## lithium gallium oxide (space group I4_1/amd, no. 141)
DFT (PBEsol) results
computed smallest direct gap: 3.701 eV
measured: LiGaO2 (Pna21): band gap = 5.6 eV (powder, optical band gap)